## rhombohedral HgCd₃ZnTe₅ [R3m]
LDA results
CBM effective mass: 0.03 m₀

## TiRuNiAl [P4mm], on the lattice of TiRuRhAl
r2SCAN results
calculated Eg: 0.0 eV

## orthorhombic Sr₃Fe₂O₅ [Immm], at a pressure of 6 GPa
PBEsol results
remark: doubtful; without LO-TO splitting
highest Γ-point phonon frequency: 623 1/cm

## tetragonal BaMgIn₃ [I4̄m2]
MACE-MPA-0 (machine-learned potential) results
ΔHf: -0.4 eV atom⁻¹

## orthorhombic Ga₂NSb [Pmc2₁], [100] axis strained uniaxially by +1.2%
r2SCAN results
mean atomic volume: 19 Å³/atom

## orthorhombic ZrRu₃O₈ [Immm], constrained to the TiRu₃O₈ lattice
r2SCAN results
N(E) within ~0.4 eV of EF: 0.587 states/eV per atom

## CuPt-ordered InAlP2 [R3m], at 3 GPa
r2SCAN results
lattice constant a: 3.970 Å
c-axis length: 19.50 Å
calculated density: 3.814 g/cm³
mean nearest-neighbour distance: 2.383 Å
shortest center-to-vertex distance in the P coordination polyhedron: 2.328 Å
longest center-to-vertex distance in the P coordination polyhedron: 2.526 Å

## Sn3S4Se2 [C2/m], -1.5% uniaxial strain along [010]
r2SCAN+D3(BJ) results
longest center-to-vertex distance in the Se coordination polyhedron: 2.705 Å
average lateral strain: 0.419 %

## cubic Ba₂SrMg [F4̄3m]
PBEsol results
orientation-averaged ρλ product: 32.70 10⁻¹⁶ Ω m²
ν (Hill average): 0.221
longitudinal sound speed in the polycrystalline material: 2.502 km s⁻¹
speed of sound (shear waves, polycrystal): 1.496 km s⁻¹
Debye temperature ΘD from the average sound velocity: 140.0 K

## hexagonal Au₃Sn₂In [P6̄m2]
PBEsol results
product of resistivity and electron mean free path along the c direction: 16.62 10⁻¹⁶ Ω m²

## tetragonal CaRu₂Al₃ [P4/mmm]
HISS results
remark: without LO-TO splitting
highest Γ-point phonon frequency: 424 1/cm

## cubic Ag₃SO₄F [P4̄3m], at a pressure of 16 GPa
HSE06 results
remark: without LO-TO splitting
highest Γ-point phonon frequency: 1161 1/cm

## hexagonal ZrCuIn [P6₃mc]
HSE06 results
N(E) within ~0.2 eV of EF: 0.208 states/eV per atom
polycrystalline shear modulus in the Voigt-Reuss-Hill approximation: 66.53 GPa
VRH-averaged elastic modulus E: 165.2 GPa
elastic tensor component C11: 196.9 GPa
elastic tensor component C12: 78.03 GPa
elastic tensor component C13: 64.04 GPa

## Zn3Ga2Se6 [R3], +2% uniaxial strain along [0001], other dimensions held
r2SCAN results
strain energy Es: 3.125 meV per atom
longitudinal stress in uniaxial tension (+) or compression (−): 2.051 GPa

## orthorhombic Ba₂CuO₃ [Immm], [001] axis strained uniaxially by +1%
PET-MAD-S 1.6 (machine-learned potential) results
mean atomic volume: 17 Å³/atom

## rhombohedral K₃Ag₃BiP [R3m]
r2SCAN results
remark: doubtful
CBM effective mass: 0.29 m₀

## tetragonal Ba₂InO₃F [P4/nmm], under biaxial strain of -1% in the (001) plane
PET-OMAD-S (machine-learned potential) results
strain energy Es: 1.646 meV per atom
average in-plane stress (tensile positive): -1.562 GPa

## trigonal WSSe [P3̄m1], under biaxial strain of -1.6% in the (0001) plane
MVS results
calculated minimum direct band gap: 2.035 eV
experiment: WSSe (alloy, P63/mmc): optical gap 1.77 eV (1 layer, micro-photoluminescence peak)

## tetragonal CaAgCuSi₂ [I4̄m2], at a pressure of 1.5 GPa
r2SCAN-L results
mean atomic volume: 17 Å³/atom

## tetragonal Cs₃Ag₂Cl₂Br₃ [I4/mmm]
HSE06 results
mean atomic volume: 38 Å³/atom

## AgSO3 [P21/m]
HSEsol results
remark: doubtful: this method may have relaxed the cell to another structure than the given one
calculated Eg: 3.3 eV

## rhombohedral Mg₂Cd₂S₃Se [R3m]
PBEsol results
Debye temperature ΘD from the average sound velocity: 243.1 K

## orthorhombic BaAu₂P₄ [Fddd]
HISS results
mean atomic volume: 23 Å³/atom
experiment: volume 22.54 Å³/atom (293 K, diffraction)

## orthorhombic BeZn₄SeTe₄ [Imm2], under biaxial strain of +0.75% in the (001) plane
r2SCAN results
remark: without LO-TO splitting
highest Γ-point phonon frequency: 438 1/cm